crystal, space group, case, experimental value, theory, result
GeO6Ti2, "Pbcn, No. 60", -, -, HSE06 hybrid DFT, calculated least direct gap 4.21 eV
U3Au3Sn4, I-43d, face: (1 0 0), -, "r2SCAN, with faces that PET-OMat relaxed and DFT didn't", "formation energy of a 5 nm particle, from slabs that a learned potential alone relaxed -0.232 eV per atom"
F3H2NZn2, "Pmn21, No. 31", -, -, HSE06 hybrid DFT, volume 11.8 Å³/atom
rhenium(III) chloride, "P21/m, No. 11", -, -, r2SCAN+rVV10, bulk modulus 14 GPa
B4CrLa(100) surface, "Pbam, No. 55", -, -, r2SCAN meta-GGA, surface energy 2.23 J/m2
BeLu2O6Si, "P21/c, No. 14", -, -, r2SCAN meta-GGA, volume 9.2 Å³/atom
Li5V4O12F, P21/c, -, -, r2SCAN+rVV10, energy of formation -2.57 eV/atom
LiMg7(IO4)(SO4)7, P1, -, -, r2SCAN0, net moment 0.00 μB/atom
PtHg2, P-62m, -, PtHg2 (P4/mmm): volume 21.33 Å³/atom (diffraction), DFT-LDA, volume 18.0 Å³/atom
MgBeS2, Pna21, "neutral Mg vacancy, Mg-rich", -, r2SCAN meta-GGA, defect formation energy 6.22 eV
Fe2GaTe, P-62m, -, -, r2SCAN meta-GGA, shear modulus 15 GPa; Young's modulus 40 GPa
AsLaNiO, "P4/nmm, No. 129", -, -, r2SCAN meta-GGA, net moment 0.00 μB/atom